DFT results

formula & space group & system & measured & method & average volume per atom [Å^3/atom] \\
\hline
HfC & P6$_3$/mmc & - & - & DFT (LDA) & 14.2 \\
HfZrSnS$_6$ & P3m1 & +1.5% (0001) biaxial strain & - & PET-OMat-S+D3(BJ) (machine-learned potential) & 22.4 \\
Li$_2$TaNbS$_6$ & P4/m & - & - & DFT-PBEsol & 19.1 \\
bcc K & - & pressure: 3 GPa & K (Im-3m) at ambient pressure: volume = 75.62 Å³/atom (diffraction) & PET-MAD-S 1.6 (machine-learned potential) & 49.5 \\
PtNi3 & C2/m & +0.5% uniaxial strain along [001] & - & PET-OMat-S (machine-learned potential) & 12.1 \\
CdGeP$_2$ & R3m & - & CdGeP2 (I-42d): volume = 22.15 Å³/atom (diffraction) & DFT-PBEsol & 22.7 \\
Fe4Ni3 & Immm & -2.4% biaxial strain in the (001) plane & - & MEAM (force field) & 11.2 \\
TiVC & P3m1 & - & - & MACE-MPA-0 (machine-learned potential) & 11.9 \\